Calculated properties

When Ag3TeSe4 (C2/m) (C2/m order with 42% unlike pairs) is calculated with DFT (r2SCAN), the unit-cell edge length a is 11.11 Å, the lattice constant b is 7.967 Å, the c lattice constant is 4.063 Å, the density ρ is 7.087 g/cm3 and the average nearest-neighbor distance is 2.712 Å.
When Ga3PdSr2 (P-6m2) is calculated with DFT (r2SCAN), the unit-cell edge length a is 4.319 Å, the c lattice constant is 9.381 Å, the density ρ is 5.378 g/cm3, the average nearest-neighbor distance is 2.793 Å and the d_min(Pd–any atom) is 2.493 Å.
We ran r2SCAN+D3(BJ) on Ti2Hf3S5Se5 (Cm) (-1% biaxial strain in the (010) plane) and found that its unit-cell edge length a is 13.55 Å, its lattice constant b is 3.622 Å, its c lattice constant is 13.66 Å, its density ρ is 5.879 g/cm3, its average nearest-neighbor distance is 2.501 Å and its shortest center-to-vertex distance in the Se coordination polyhedron is 2.491 Å.
Experimentally, SnCdCu2S4 (I-42m) has a = 5.586, c = 10.83 Å (298 K) and a density of 4.778 g/cm³ (stannite, 300 K, X-ray). When stannite SnCdCu2S4 (I-42m) is calculated with hybrid DFT (HSE06), the unit-cell edge length a is 5.618 Å, the c lattice constant is 10.91 Å, the density ρ is 4.691 g/cm3, the average nearest-neighbor distance is 2.378 Å, the shortest center-to-vertex distance in the Sn coordination polyhedron is 2.416 Å and the longest Sn–neighbour distance in the first coordination sphere is 2.416 Å.
In experiments on unstrained URuGa (Fe2P type, P-62m), a = 7.076 Å. We ran DFT-PBEsol on URuGa (P-62m) (+1.5% uniaxial strain along [0001]) and found that its unit-cell edge length a is 6.638 Å, its c lattice constant is 4.124 Å, its density ρ is 12.94 g/cm3, its average nearest-neighbor distance is 2.669 Å, its shortest center-to-vertex distance in the Ga coordination polyhedron is 2.587 Å and its longest Ga–neighbour distance in the first coordination sphere is 3.202 Å.
We ran hybrid DFT (HSE06) on Ag2CaBaAs2 (P-3m1) (+0.75% uniaxial strain along [11-20]) and found that its unit-cell edge length a is 4.559 Å, its c lattice constant is 8.318 Å, its density ρ is 5.994 g/cm3, its average nearest-neighbor distance is 2.860 Å, its shortest center-to-vertex distance in the As coordination polyhedron is 2.638 Å and its longest As–neighbour distance in the first coordination sphere is 2.647 Å.
We ran DFT (r2SCAN) on LiAg8 (P-3m1) (-2.25% uniaxial strain along [0001]) and found that its unit-cell edge length a is 2.924 Å, its c lattice constant is 20.52 Å, its density ρ is 9.511 g/cm3, its average nearest-neighbor distance is 2.815 Å, its shortest center-to-vertex distance in the Ag coordination polyhedron is 2.726 Å and its longest Ag–neighbour distance in the first coordination sphere is 2.924 Å.
We ran DFT-PBEsol on LaCo (P63/mmc) (+0.5% biaxial strain in the (0001) plane) and found that its unit-cell edge length a is 4.686 Å, its c lattice constant is 4.549 Å, its density ρ is 7.595 g/cm3, its average nearest-neighbor distance is 2.605 Å, its shortest center-to-vertex distance in the Co coordination polyhedron is 2.274 Å and its longest Co–neighbour distance in the first coordination sphere is 2.274 Å.
When HfAsO4F (C2/m) is calculated with hybrid DFT (HSE06), the unit-cell edge length a is 8.796 Å, the lattice constant b is 6.647 Å, the c lattice constant is 6.419 Å, the density ρ is 6.251 g/cm3, the average nearest-neighbor distance is 1.781 Å and the lattice parameter β (conventional cell) is 107.7 deg.
We ran DFT (r2SCAN) on Al2CS (P-4m2) and found that its unit-cell edge length a is 3.443 Å, its c lattice constant is 5.131 Å, its density ρ is 2.676 g/cm3 and its average nearest-neighbor distance is 2.068 Å.
We ran DFT (r2SCAN) on Zn2SSe (Cm) (+0.5% uniaxial strain along [100]) and found that its unit-cell edge length a is 14.55 Å, its lattice constant b is 3.899 Å, its c lattice constant is 6.758 Å, its density ρ is 4.744 g/cm3, its average nearest-neighbor distance is 2.369 Å and its shortest center-to-vertex distance in the S coordination polyhedron is 2.332 Å.
When Ti2ZrHfSi8 (Pm) (-0.8% biaxial strain in the (100) plane) is calculated with DFT (r2SCAN), the unit-cell edge length a is 7.249 Å, the lattice constant b is 3.580 Å, the c lattice constant is 7.264 Å, the density ρ is 5.361 g/cm3, the average nearest-neighbor distance is 2.516 Å and the shortest center-to-vertex distance in the Zr coordination polyhedron is 2.681 Å.
We ran r2SCAN+rVV10 on PtMnO4 (C2/m) and found that its unit-cell edge length a is 9.961 Å, its lattice constant b is 2.990 Å, its c lattice constant is 5.190 Å, its density ρ is 7.900 g/cm3, its average nearest-neighbor distance is 1.935 Å and its lattice parameter β (conventional cell) is 121.3 deg.
Experiment gives C6H18AlCl3N2 (Pnma) a = 9.645, b = 9.994, c = 12.918 Å (203 K, diffraction, on the paper's own axes). We ran HSE06+D3 on C6H18AlCl3N2 (Pnma) (+1% uniaxial strain along [100]) and found that its unit-cell edge length a is 9.531 Å, its lattice constant b is 9.844 Å, its c lattice constant is 12.79 Å, its density ρ is 1.392 g/cm3, its average nearest-neighbor distance is 1.259 Å and its shortest center-to-vertex distance in the Al coordination polyhedron is 2.165 Å.
When LiK2Rb3Sb2 (R-3m) is calculated with hybrid DFT (HSE06), the unit-cell edge length a is 6.135 Å, the c lattice constant is 29.51 Å, the density ρ is 3.030 g/cm3 and the average nearest-neighbor distance is 3.302 Å.
We ran DFT (r2SCAN) on AgI3 (R-3m) (at 4.5 GPa) and found that its unit-cell edge length a is 4.155 Å, its c lattice constant is 27.15 Å, its density ρ is 5.996 g/cm3, its average nearest-neighbor distance is 2.888 Å, its shortest center-to-vertex distance in the I coordination polyhedron is 2.881 Å and its longest I–neighbour distance in the first coordination sphere is 2.909 Å.
Experiment gives PH4Br (P4/nmm) a = 6.042, c = 4.378 Å (tetragonal) and a density of 2.37 g/cm³ (tetragonal, powder, X-ray density). We ran HSE06+D3 on PH4Br (P4/nmm) and found that its unit-cell edge length a is 6.004 Å, its c lattice constant is 4.354 Å, its density ρ is 2.432 g/cm3 and its average nearest-neighbor distance is 1.605 Å.
When Pt5RhMg6 (Cmmm) (-1.5% uniaxial strain along [010]) is calculated with DFT (r2SCAN), the unit-cell edge length a is 4.303 Å, the lattice constant b is 12.79 Å, the c lattice constant is 6.628 Å, the density ρ is 11.14 g/cm3, the average nearest-neighbor distance is 2.689 Å and the shortest center-to-vertex distance in the Mg coordination polyhedron is 2.680 Å.
We ran DFT (r2SCAN) on La5As4Sb (I4/mmm) and found that its unit-cell edge length a is 4.440 Å, its c lattice constant is 31.33 Å, its density ρ is 6.002 g/cm3, its average nearest-neighbor distance is 3.086 Å, its shortest center-to-vertex distance in the La coordination polyhedron is 3.053 Å and its longest La–neighbour distance in the first coordination sphere is 3.250 Å.
Experiment gives C18H16N4O2 (P-1) a = 5.416, b = 7.29, c = 10.426 Å (single crystal, 293 K, single-crystal X-ray diffraction, on the paper's own axes). When C18H16N4O2 (P-1) (at 6 GPa) is calculated with r2SCAN+D3(BJ), the unit-cell edge length a is 4.916 Å, the lattice constant b is 6.496 Å, the c lattice constant is 9.561 Å, the density ρ is 1.842 g/cm3, the average nearest-neighbor distance is 1.151 Å and the shortest center-to-vertex distance in the H coordination polyhedron is 1.075 Å.
We ran hybrid DFT (HSE06) on AgScBa2O4 (P4/mmm) and found that its unit-cell edge length a is 4.122 Å, its c lattice constant is 8.433 Å, its density ρ is 5.695 g/cm3 and its average nearest-neighbor distance is 2.220 Å.
When Ga2B3NP4 (R3m) is calculated with DFT (r2SCAN), the unit-cell edge length a is 3.375 Å, the c lattice constant is 41.92 Å, the density ρ is 3.732 g/cm3 and the average nearest-neighbor distance is 1.955 Å.
When Rb6OSe2 (P-3m1) is calculated with hybrid DFT (HSE06), the unit-cell edge length a is 7.726 Å, the c lattice constant is 5.853 Å, the density ρ is 3.769 g/cm3 and the average nearest-neighbor distance is 2.894 Å.
When WMoN4 (P-6m2) (+1% biaxial strain in the (11-20) plane) is calculated with hybrid DFT (HSE06), the unit-cell edge length a is 2.911 Å, the c lattice constant is 15.61 Å, the density ρ is 9.822 g/cm3, the average nearest-neighbor distance is 1.632 Å, the shortest center-to-vertex distance in the W coordination polyhedron is 2.084 Å and the longest W–neighbour distance in the first coordination sphere is 2.100 Å.